Computed values

r²SCAN run on W2B (Cmcm) finished: volume = 12.2 Å³/atom [experiment: W2B (I4/mcm): volume 12.26 Å³/atom (diffraction)]
r²SCAN run on Ta₂Be₃ (Cmcm, #63) finished: volume = 12.1 Å³/atom
r²SCAN run on indium gallium zinc oxide (Cmcm, #63) finished: volume = 11.9 Å³/atom
r²SCAN run on B11 TiAu (P4/nmm) finished: volume = 16.8 Å³/atom [experiment: TiAu (Pm-3m): volume 17.23 Å³/atom (diffraction)]